Simulation summary

Crystal, Symmetry, System, Theory, Remark, Result, lab value
Cu5(SeO3)4Cl2, No. 14, -, r2SCAN+U, -, shear modulus of elasticity 20 GPa; elastic modulus 52 GPa, -
SrP2, No. 14, -, r2SCAN+rVV10, -, D_calc 3.44 g/cm^3; energy above the convex hull of competing phases 2 meV per atom; cohesive energy of the solid 3.98 eV atom⁻¹, -
TbNiGe, No. 62, -, r2SCAN meta-GGA, -, electrical resistivity at 300 K 47 μΩ cm, -
MgPd6Ga, No. 65, -, r2SCAN meta-GGA, -, mean interband contribution to Im ε between 800 and 2500 nm 39.7; spectrally averaged (700–1350 nm) volume-normalised absorption of a small nanosphere in water 5.1 μm² per μm³; spectrally averaged (400–700 nm) volume-normalised absorption of a small nanosphere in water 18.5 μm² per μm³, -
In3Te2, No. 166, -, r2SCAN meta-GGA, -, atomic volume 31 Å3/atom, -
TaNb12In3, No. 202, spin-orbit: if heavy, "the bands' velocities (r2SCAN, with PBEsol's spin-orbit correction)", -, "ωp (r2SCAN + SOC correction, if any) 2.98 eV", -
CuCdAlS3, C2221, "bands: hse06, direction: fastest, kelvin: 300, field: 100, length: 50", ensemble Monte Carlo (on r2SCAN's valleys corrected by HSE06), -, electron peak velocity v_peak 1.82 10⁷ cm/s; applied field needed to bring electrons to 90% of their highest drift velocity 51 kV/cm; threshold field Eth for peak electron velocity 70 kV/cm; percentage fall in electron velocity from its maximum on doubling the field 34 %; electron drift velocity under an applied field of 100 kV/cm 1.58 10⁷ cm/s; ensemble-averaged electron energy at a field strength of 100 kV/cm 0.596 eV, -
HfTaN, No. 129, -, DFT (PBEsol), -, D_calc 14.93 g/cm^3; energy above the convex hull of competing phases 47 meV per atom; N(EF) 0.49 per eV per atom, -
RbAu3Cd5 (001), No. 63, -, r2SCAN meta-GGA, -, workfunction 3.0 eV, -
Cs2TlMoF6, Fm-3m, -, HSE06 with independent particles, -, Abbe number from the HSE06 band structure 42.4; ion-clamped IPA dielectric constant computed on HSE06 bands 2.63; α_HSE06(193 nm) 28.506 per μm, -
Mg5TeSe4, No. 119, -, r2SCAN+rVV10, -, B0 48 GPa, -
AgZnGaTe3, No. 8, temperature: 300, "Boltzmann equation in PET-MAD, on a structure that the potential relaxed and DFT didn't", -, "relative coherence contribution to the lattice thermal conductivity at 300 K (BTE, machine-learned potential) 1.69 %; fractional four-phonon scattering rate Γ4/Γ_tot of heat-carrying phonons at 300 K from the Boltzmann transport equation (BTE) using an ML interatomic potential 18.8 %; phonon MFP at 50% of cumulative κL at 300 K from the Boltzmann transport equation with an MLIP 112.7 nm; κ_lat (a axis, 300 K, MLIP-BTE) 3.81 W m⁻¹ K⁻¹; phononic thermal conductivity κph parallel to the crystallographic b axis at 300 K from the BTE with a machine learning potential (MLP) 3.84 W m⁻¹ K⁻¹; κL along c at 300 K (MLIP-BTE) 3.55 W m⁻¹ K⁻¹", -
quartz-type aluminum orthoarsenate, -, -, r2SCAN+rVV10, -, "lattice contribution to the thermal conductivity along a at 300 K (Boltzmann transport, r2SCAN functional) 4.05 W m⁻¹ K⁻¹; r2SCAN lattice thermal conductivity κL in the b direction at 300 K from the phonon Boltzmann equation 4.05 W m⁻¹ K⁻¹; lattice thermal conductivity κL in the c direction at 300 K from the phonon BTE with the r2SCAN functional 8.06 W m⁻¹ K⁻¹; mean free path above which phonons carry half of the heat at 300 K (Boltzmann transport, r²SCAN) 35.4 nm; average LTC at 300 K excluding isotope scattering, from r2SCAN Boltzmann transport calculations 5.38 W m⁻¹ K⁻¹; 4ph scattering rate Γ_4ph normalised by the total rate for heat-carrying modes at 300 K (BTE with r2SCAN force constants) 23.5 %", -
beta-gallium oxide hydroxide, -, -, "AMSET without the carriers' screening of phonons (r2SCAN's bands fitted to HSE06's, with spin-orbit coupling)", -, "hole mobility at 600 K (AMSET) 1 cm²/(V s); AMSET power factor S²σ at optimal hole doping at 600 K 3.0 μW/(cm K²); Seebeck coefficient calculated with AMSET at 600 K and a hole concentration of 10¹⁹ cm⁻³ 570 μV/K; figure of merit zT at 600 K and optimal hole doping, using an assumed value of κl 0.17; hole drift mobility along the second-best axis at T = 600 K from AMSET 0.0 cm²/(V s); polar optical phonon scattering rate of holes in the pure crystal at 600 K 620.2 per ps", -
Zr4CuP, No. 124, -, DFT (PBEsol), -, B0 132 GPa, -
Sr3Pd2Au3, P-62m, -, r2SCAN meta-GGA, -, B0 60 GPa, -
CuHg2AlSe4, No. 82, -, r2SCAN+rVV10, -, "lattice contribution to the thermal conductivity along a at 300 K (Boltzmann transport, r2SCAN functional) 0.69 W m⁻¹ K⁻¹; r2SCAN lattice thermal conductivity κL in the b direction at 300 K from the phonon Boltzmann equation 0.69 W m⁻¹ K⁻¹; lattice thermal conductivity κL in the c direction at 300 K from the phonon BTE with the r2SCAN functional 0.66 W m⁻¹ K⁻¹; mean free path above which phonons carry half of the heat at 300 K (Boltzmann transport, r²SCAN) 19.1 nm; average LTC at 300 K excluding isotope scattering, from r2SCAN Boltzmann transport calculations 0.68 W m⁻¹ K⁻¹; 4ph scattering rate Γ_4ph normalised by the total rate for heat-carrying modes at 300 K (BTE with r2SCAN force constants) 39.0 %", -
CsGdSe4, No. 125, -, r2SCAN+rVV10, -, maximum local moment m_max 7.02 μB; Js 0.00 T; magnetic energy difference ΔE = E_other − EFM (lowest-energy other order) -3 meV per magnetic atom, -
plutonium antimonide (PuSb), No. 123, -, "r2SCAN, for the best-conducting or the mean polarisation", above a zero of ε1 at 1.02 eV that is too damped to count, energy ħω_pl of the lowest plasma resonance (highest-conductivity or mean polarisation) 14.41 eV, -
Ca3SnF2 (110), No. 63, -, r2SCAN meta-GGA, -, surface energy 0.7 J/m^2, -
ilmenite-type ZnTiO3, R-3, -, r2SCAN meta-GGA, -, "lattice contribution to the thermal conductivity along a at 300 K (Boltzmann transport, r2SCAN functional) 6.45 W m⁻¹ K⁻¹; r2SCAN lattice thermal conductivity κL in the b direction at 300 K from the phonon Boltzmann equation 6.45 W m⁻¹ K⁻¹; lattice thermal conductivity κL in the c direction at 300 K from the phonon BTE with the r2SCAN functional 5.23 W m⁻¹ K⁻¹; mean free path above which phonons carry half of the heat at 300 K (Boltzmann transport, r²SCAN) 32.6 nm; average LTC at 300 K excluding isotope scattering, from r2SCAN Boltzmann transport calculations 6.09 W m⁻¹ K⁻¹; 4ph scattering rate Γ_4ph normalised by the total rate for heat-carrying modes at 300 K (BTE with r2SCAN force constants) 13.6 %", -
ilmenite-type magnesium metagermanate, -, -, HSE06 hybrid DFT, -, theoretical smallest direct gap 6.08 eV; theoretical band gap with SOC 5.94 eV, "MgGeO3 (Pbca): optical gap = 5.68 eV (polycrystal, 295 K, diffuse reflectance)"
alpha-cadmium diphosphide, -, -, r2SCAN+rVV10, -, formation enthalpy -0.2 eV atom⁻¹, -
dilithium cuprate (Li2CuO2), No. 71, -, r2SCAN meta-GGA, -, atomic volume 10 Å3/atom, volume = 9.80 Å³/atom (diffraction)